DFT results

Ta4Pd5Pt [Cmmm, no. 65] by vdW-DF2 -> density of states within about 0.4 eV of the Fermi energy 0.756 states/eV per atom, excess enthalpy over a mechanical mixture of I4/mmm Ta2Pd3 and I4/mmm Ta2Pt3 -24.28 meV atom⁻¹
BaN6 [Fddd, no. 70], keeping the CaN6 lattice by DFT (r2SCAN) -> theoretical direct gap Eg,dir 4.287 eV
SrCa2CuN [P4/mmm] by DFT (r2SCAN) -> theoretical E_gap 0.00 eV
Hg3S2Se [Pmn21, no. 31] by AM05 (remark: doubtful: it includes the strain energy of another functional's geometry) -> ΔHf -0.17 eV atom⁻¹
ordered BaSe0.5Te0.5 [P4/mmm, no. 123] by vdW-DF2 -> mean atomic volume 43.2 Å3/atom
YTi2N3 [P-3m1, no. 164] by DFT (r2SCAN) -> mean atomic volume 10.9 Å3/atom
Pd3Ag [Pm-3m], -1.5% biaxial strain in the (001) plane by DFT-PBEsol -> lowest q = 0 optical phonon frequency ν_opt (minus sign if imaginary) 143.7 cm-1
wurtzite CdSe [P63mc], -1.5% uniaxial strain along [11-20] by PBEsol on HSE06 bands + SOC -> directionally averaged electron mobility at 300 K 731.9 cm²/Vs, electron mobility parallel to the applied stress at 300 K 719.6 cm²/Vs, average μe perpendicular to the stress direction at T = 300 K 738.0 cm²/Vs, hole mobility μh at 300 K (averaged over directions) 47.45 cm²/Vs, μp (∥ stress, 300 K) 75.01 cm²/Vs, average hole mobility perpendicular to the stress at 300 K 33.67 cm²/Vs; vs experiment: unstrained CdSe (P63mc): electron mobility = 650 cm²/(V s) (295 K), hole mobility = 50 cm²/(V s) (300 K)
Mg2Cd2STe3 [Cm], at 1.5 GPa by hybrid DFT (HSE06) -> mean atomic volume 30.5 Å3/atom
ZrPdSi [P-6m2, no. 187] by PBEsol+DMFT -> largest lasting magnetic moment of any d shell in the paramagnetic regime 0.000 Bohr magnetons, maximum short-time (τ = 0) d-shell moment 0.786 Bohr magnetons, quasiparticle mass enhancement 1.006
GaAlBAs3 [P3m1, no. 156] by WC -> elastic constant C33 196.5 GPa, elastic constant C44 42.75 GPa, ν_VRH 0.254, Vickers hardness predicted by an empirical model 7.381 GPa, longitudinal sound velocity vl (polycrystalline) 5.654 km s⁻¹, transverse acoustic velocity vT in polycrystalline form 3.246 km s⁻¹
rock-salt ZrO by hybrid DFT (HSE06) -> mean atomic volume 11.7 Å3/atom; vs experiment: volume = 12.33 Å³/atom (diffraction)
TlCu3S2 [P-3m1, no. 164], keeping the KCu3S2 lattice by hybrid DFT (HSE06) -> theoretical E_gap 1.79 eV
zinc-blende AlAs [F-43m, no. 216], (001) plane strained biaxially by +1.5%, remaining dimensions unchanged by DFT (r2SCAN) -> E_strain 5.373 meV atom⁻¹, half-trace of the in-plane stress tensor (compression negative) 2.444 GPa
ordered Sn0.75Si0.25S2 [P-4, no. 81] by DFT-PBEsol -> static dielectric constant 9.8
matlockite-type BaFCl [P4/nmm], +2.4% shear strain between [001] and [110] by DFT-PBEsol -> lowest q = 0 optical phonon frequency ν_opt (minus sign if imaginary) 80.22 cm-1, orientationally averaged electronic relative permittivity εr,∞ 3.068, directionally averaged long-wavelength refractive index 1.752; vs experiment: unstrained BaFCl (tetragonal, P4/nmm): refractive index = 1.64 (at 589 nm, single index listed)